Computed values

Formula; Symmetry; Functional; V/N [Å3/atom]; experiment
BaFeO4; Pnma; r2SCAN+U; 15; volume = 15.08 Å³/atom (diffraction)
MgBe2F6; C2; HSEsol; 13; -
TiTaC; R-3m; r2SCAN; 13; -
La10Bi8O27; P1; HSE06; 18; -
alpha-GaO(OH); Pnma; HSE06+D3; 8; volume = 8.19 Å³/atom (diffraction)
Rb3Al11O18; P-3m1; r2SCAN+rVV10; 12; -
GaTaTe2; P-6m2; r2SCAN; 25; -
Sc9Al4N6; Cmcm; r2SCAN; 14; -